Calculated properties

zinc germanium nitride(112̄0) [R3m], t_film = 4.8 Å | PBE+D3 | calculated band gap 0.62 eV; vs lab value: ZnGeN2 (Pna21): band gap 3.4 eV (vapor-liquid-solid grown, photoluminescence)
LiAlF4 [P-43m], (110) surface, 11.7 Å film | AM05 (remark: doubtful) | calculated band gap 0.00 eV
zinc silicon nitride(112̄0) [P3m1], t_film = 4.6 Å | PBE0@PBE | calculated band gap 3.24 eV
As3 Ga1 In2(100) [I4̄m2], t_film = 6.3 Å | PBE+D3(BJ) | calculated band gap 0.25 eV
Al1 Ga3 In2 N6(101̄0) [P31m], t_film = 9.9 Å | HSE06@PBE | calculated band gap 2.38 eV
Pb4 Se5 Sn1 [R3̄m] | DFT-r2SCAN | calculated band gap 0.28 eV
Be2 C1 Ca1 S1(112̄0) [P3m1], t_film = 3.4 Å | HSE06@PBE | calculated band gap 1.76 eV
cubic boron arsenide(110) [F4̄3m], t_film = 15.3 Å | HSE06@PBE | calculated band gap 1.08 eV; vs lab value: BAs (cubic, F-43m): band gap 2.1 eV (single crystal, (110) face, approximate, interior of cleaved surface, p-type, possible tip-induced band bending, scanning tunnelling spectroscopy)
cubic strontium fluoride(111), t_film = 13.3 Å | PBE+D4 | calculated band gap 6.46 eV
Pb2 S3 Sn1(010) [P2₁/m], t_film = 8.4 Å | optB86b-vdW | calculated band gap 1.34 eV
zinc-blende cadmium selenide [F4̄3m] | PBE0 | calculated band gap 2.14 eV; vs lab value: band gap 1.7 eV (sphalerite, 300 K, direct)
ordered Sn₀.₅Ge₀.₅Te₀.₂₅Se₀.₇₅, two-dimensional structure | DFT-r2SCAN | calculated band gap 0.89 eV
Hf1 O4 V1(100) [Cmmm], t_film = 9.8 Å | DFT-PBEsol | calculated band gap 0.00 eV
BYNO [Fm3̄m] | DFT-r2SCAN | calculated band gap 3.52 eV; vs lab value: band gap 3.8 eV (powder, diffuse reflectance)
anatase-type zirconia | HSE06@PBE | calculated band gap 5.99 eV; vs lab value: ZrO2 (phase not stated): band gap 5.8 eV
ordered Hg₀.₅Zn₀.₅Se(112̄0) [P3m1], t_film = 6.3 Å | DFT (LDA) | calculated band gap 1.35 eV
Au2 Mn1(001) [I4/mmm], t_film = 17.4 Å | optB86b-vdW | calculated band gap 0.00 eV
SrCu2As2 [Fmmm] | DFT-PBE | calculated band gap 0.00 eV; vs lab value: SrCu2As2 (I4/mmm): band gap 0 eV (metallic, no gap)
ordered TaTe₁.₅S₀.₅ [P3m1] | rev-vdW-DF2 | calculated band gap 0.00 eV
Sc2Ge2Se5 [P-3m1] | DFT-PBEsol | calculated band gap 0.70 eV
Al2 Ga4 S3 Se3, two-dimensional structure | HSEsol | calculated band gap 2.93 eV
rhombohedral germanium selenide(112̄0) [R3m], t_film = 7.8 Å | HSE06@PBE | calculated band gap 1.12 eV; vs lab value: bulk GeSe (orthorhombic): band gap 1.2 eV (approximate value)
B1 zirconium nitride(110), t_film = 6.5 Å | optB88-vdW | calculated band gap 0.00 eV; vs lab value: bulk ZrN (NaCl type, Fm-3m): band gap 0 eV (a metal, no gap)
loellingite iron diarsenide | WC | calculated band gap 0.25 eV; vs lab value: band gap 0.2 eV (marcasite)
ordered InTe₀.₂₅S₀.₇₅, two-dimensional structure | HSE06@PBE | calculated band gap 2.56 eV
ordered Ga₀.₂Al₀.₈Sb [Imm2] | DFT-PBEsol | calculated band gap 0.91 eV; vs lab value: Ga0.2Al0.8Sb (alloy, F-43m): band gap 1.49 eV (300 K, cast ingot, p-type 8.6e17 to 2.8e18 cm-3, optical)
wurtzite GaP [P63mc], (11-20) surface, 9.6 Å film | HSE06@PBE | calculated band gap 2.27 eV; vs lab value: GaP (P63mc): band gap 2.19 eV (nanostructure, film, 10 K, photoluminescence excitation)
ordered Al₀.₇₅Ga₀.₂₅Se, two-dimensional structure | AM05 | calculated band gap 1.98 eV
alpha-quartz silica(0001) [P3₂21], t_film = 7.3 Å | HSE06@PBE | calculated band gap 5.52 eV; vs lab value: bulk SiO2 (quartz, P3121): band gap 9.0 eV (approximate)
B1 Ga1 N2(112̄0) [R3m], t_film = 5.8 Å | HSE06@PBE | calculated band gap 3.28 eV
NaMgAs [P4/nmm], (001) surface, 21.6 Å film | DFT-PBE | calculated band gap 0.98 eV
VGe2Sb [R3m], (11-20) surface, 5.4 Å film | DFT-PBE | calculated band gap 0.00 eV